Simulation summary

r2SCAN+SOC run on MgInAlTe₄ [I-4] finished: formation energy per atom = -0.67 eV atom⁻¹
HSE06 run on LaCeIr₂Ga₆ [Amm2] finished: theoretical E_gap = 0.00 eV
BEEF-vdW run on NaK₂P [Fm-3m] finished: volume per atom = 31.5 Å³ per atom
HSE06 run on FePt3 [I4/mmm] finished: formation energy per atom = -0.40 eV atom⁻¹ [experiment: FePt3 (Pm-3m): formation enthalpy -82.6 kJ/mol, or -0.214 eV per atom (give or take 0.024)]